Computed values

Crystal; Space group; System; experiment; Functional; Result
Cs3NbO2S2; Imm2; -; -; r2SCAN; calculated smallest direct gap 3.524 eV
Pb4Sb6S13; P1; -; -; rVV10; calculated smallest direct gap 0.974 eV
Ba2PbZr2O7 (barium lead zirconium oxide); No. 139; under 10 GPa; -; v2-sregTM; calculated smallest direct gap 3.794 eV
Mg4SSe3; No. 38; biaxially strained by +1.2% in the (001) plane; -; PBEsol; calculated smallest direct gap 2.475 eV
IAtCl2; P-1; at 0.5 GPa; -; HSE06+D3; calculated smallest direct gap 1.409 eV
Pb3Zn2CdS3Se3; Cm; -; -; PBEsol; calculated smallest direct gap 1.357 eV
MgHg2S3 (magnesium mercury sulfide); No. 9; +1.2% axial strain in the [010] direction; -; HSE06; "calculated smallest direct gap 1.603 eV; energy relative to the unstrained cell 0.583 meV/atom; uniaxial stress, positive in tension 0.637 GPa"
molybdenum trioxide-II; No. 11; -3% axial strain in the [100] direction; MoO3 (orthorhombic alpha-MoO3, Pnma): smallest direct gap 3.2 eV (nanostructure, diffuse reflectance spectroscopy); r2SCAN+rVV10; calculated smallest direct gap 2.517 eV
Ga2SeSTe; Cc; +4.5% shear strain between [010] and [001]; -; optB88-vdW; calculated smallest direct gap 1.790 eV
Ge2H12B2N2; P21/c; at 2 GPa; -; GW (G₀W₀@PBEsol); calculated smallest direct gap 5.574 eV
Be2CuScTe4 (beryllium copper scandium telluride); No. 121; same cell size and shape as Be2CuGaTe4; -; DD-r2SCANH; calculated smallest direct gap 2.108 eV
SnAg4SiS2Te4; No. 8; under uniaxial strain of +3.6% in the [010] direction, other dimensions fixed; -; sX-LDA; calculated smallest direct gap 0.836 eV